Calculated properties

compound	space group	case	measured	theory	remark	highest zone-center phonon frequency [cm-1]
wurtzite AlN	P63mc	+3.6% biaxial strain in the (0001) plane	AlN (F-43m): highest zone-centre phonon 646 cm⁻¹ (film, infrared spectroscopic ellipsometry)	PBE+D4	without LO-TO splitting	701
Al3SbAs2	No. 44	-	-	revPBE	without LO-TO splitting	341
Ga4P2AsSb	No. 8	-	-	GFN1-xTB (tight binding)	without LO-TO splitting	315
Cd3PbSe4	Amm2	-	-	AM05	without LO-TO splitting	179
SnGeSi2Se8	No. 143	-	-	MACE-MPA-0 (machine-learned potential)	without LO-TO splitting	341
GaAl3N4	No. 115	-	-	CHGNet 0.3.0 (machine-learned potential)	without LO-TO splitting	729
CuAu-ordered AlGaAs2	P-4m2	-	-	GFN1-xTB (tight binding)	without LO-TO splitting	328
Ba3Al2In2	No. 71	-	-	PET-MAD-S 1.6 (machine-learned potential)	without LO-TO splitting	302
Ga2SeS	-	freestanding sheet, +3% biaxial strain in its plane	-	PET-OMAD-S (machine-learned potential)	without LO-TO splitting	317
AgPO3	R3m	-	-	DFT (PBE)	without LO-TO splitting	1178
Ge3Si	No. 160	+1.2% shear strain between [0001] and [11-20]	-	GFN1-xTB (tight binding)	without LO-TO splitting	324
rock-salt silver monobromide	No. 225	+1% biaxial strain in the (111) plane	unstrained AgBr (Fm-3m): highest zone-centre phonon 85 cm⁻¹ (25 K, far-infrared reflection)	PW91	without LO-TO splitting	70